Computed values

BaZrTeO6 (space group P-31c, No. 163); r2SCAN; E_f -2.56 eV per atom
Zr3Ga2 (space group P4/mbm), (310) surface; r2SCAN; work function Φ 3.93 eV
ZrGe2O6 (space group P-31m, No. 162), neutral O-site vacancy, O-rich; r2SCAN; formation energy E_f 5.17 eV
Ba-Au compound Ba3Au2 (space group R-3, No. 148); PBEsol; E_f -0.58 eV per atom
strontium aluminum arsenide (Sr3AlAs3) (space group Cmce, No. 64); r2SCAN+rVV10; shear modulus G 27 GPa; Young modulus 68 GPa
barium palladium antimonide (Ba2Pd9Sb3) (space group C2/c, No. 15), (110) face; r2SCAN; surface energy γ 0.89 J/m2
strontium lanthanum gallium oxide (SrLaGaO4) (space group P2_12_12_1, No. 19); r2SCAN; theoretical smallest direct band-gap energy E_g,dir 4.47 eV
Sc5Ge4 (space group Pnma), (001) surface; PBEsol (remark: perhaps lowered by a distortion); surface energy γ 1.53 J/m2
magnesium beryllium telluride (MgBe2Te3) (space group Cmc2_1, No. 36); r2SCANh; E_f -0.67 eV per atom
zinc beryllium oxide (ZnBeO2) (space group I-42d, No. 122); DD-RSH-CAM with spin-orbit coupling; theoretical DD-RSH-CAM direct–fundamental gap difference E_g,dir − E_g 0.00 eV
Zr-Ir compound ZrIr7 (space group Fm-3m, No. 225); r2SCAN; shear modulus G 202 GPa; Young modulus 503 GPa
Cr-Rh compound Cr3Rh7 (space group C2/m, No. 12); r2SCAN; atomic volume 13.6 Å³/atom
zinc tungsten oxide (Zn2WO4) (space group C2/c, No. 15), P replacing O; the study of a defect (r2SCAN, against HSE06's band edges); defect formation energy at mid-gap under the most favorable growth conditions 2.31 eV; defect formation energy E_f (most stable site, E_F at mid-gap, growth conditions favoring the defect) 2.31 eV
koutekite (Cu5As2); r2SCAN; theoretical bandgap energy 0.00 eV
tantalum aluminum carbide (Ta4AlC3) (space group P6_3/mmc, No. 194), (10-10) face; r2SCAN (remark: on (10−10), with the saddle 0.08 eV below the gas); energy barrier for dissociating gaseous NH3 on the surface (r²SCAN) 0.00 eV
silver magnesium gallium selenide (AgMgGaSe3) (space group Cm, No. 8); r2SCAN; E_f -0.82 eV per atom
PbGe3Se4 (space group Pm); r2SCAN+rVV10; minimum anti-site pair energy -0.25 eV
lanthanum bismuth oxide (La2BiO5) (space group P2_1/c, No. 14); r2SCAN; atomic volume 16.1 Å³/atom
magnesium niobium nitride (Mg2NbN3) (space group C2/c, No. 15); r2SCAN; equilibrium crystal shape (ECS) elongation 1.06; equilibrium morphology flatness 1.43; area fraction of the dominant facet family in the Wulff shape 35 %; mean specific surface energy of the Wulff polyhedron 1.377 J/m2; formation energy of a 5 nm nanoparticle -1.097 eV per atom; sphericity of the equilibrium crystal shape 0.87
KAuHg (space group Pnma), neutral K vacancy, K-rich; r2SCAN; formation energy E_f 1.56 eV
Sr4Zr3TiO12 (space group P21), (001) surface; r2SCAN; surface energy γ 1.24 J/m2
lutetium zirconium oxide (Lu2Zr2O7) (space group C2/m, No. 12); an estimate of Ce³⁺'s light (PBEsol ΔSCF and a learned potential's force constants); Ce(III) luminescence Stokes shift (est.) 0.22 eV; estimated PL linewidth of each Ce(III) doublet component at room temperature 197 meV
YPt7Sb2 (space group I4/mmm); r2SCAN; E_f -0.63 eV per atom
PdZnIn (space group Pnma); r2SCAN; E_f -0.43 eV per atom
LaPd2Sb2 (space group P4/nmm); r2SCAN+rVV10; atomic volume 22.7 Å³/atom
lanthanum molybdenum oxide (La7Mo7O30) (space group R-3, No. 148); r2SCAN+U (remark: the magnetic order is undecided); largest local moment 1.67 μ_B; μ_0M 0.06 T; energy of the lowest non-ferromagnetic order relative to the ferromagnetic state 0.0 meV per magnetic atom
bismuth aluminum nitride (BiAl31N32) (space group P-43m, No. 215); r2SCAN; shear modulus G 111 GPa; Young modulus 282 GPa
hafnium niobium antimonide (HfNb4Sb4) (space group I4/m, No. 87), (120) face; PBEsol; surface energy γ 1.23 J/m2
barium lanthanum indium selenide (Ba2LaInSe5) (space group Cmc2_1, No. 36); r2SCAN+rVV10; theoretical bandgap energy 1.47 eV
NiAsO3 (space group P-31m, No. 162), (2-1-11) face; r2SCAN+U; surface energy γ 0.84 J/m2
BiPS4 (space group Ibca, No. 73); r2SCAN+rVV10; density 4.27 g/cc; decomposition energy (negative if stable) -29 meV/atom; E_coh per atom 3.45 eV per atom [measured: density 4.18 g/cm³ (single crystal, directly measured density)]
magnesium titanium nitride (MgTiN2) (space group R-3m, No. 166); G₀W₀@r2SCAN, before the exciton; theoretical fundamental gap from G0W0 without electron–hole interaction 1.33 eV